Benchmark for GdZnPO (R-3m)

Lattice constant c: calculated: PBEsol 30.18 Å | experiment: 30.531 Å (single crystal, 300 K, single-crystal X-ray diffraction); 30.548 Å
Lattice constant a: calculated: PBEsol 3.881 Å | experiment: 3.918 Å (single crystal, 300 K, single-crystal X-ray diffraction)
Curie-Weiss temperature: calculated: r2SCAN -28 K | experiment: -12 K (give or take 1, from the magnetic susceptibility, on a single crystal)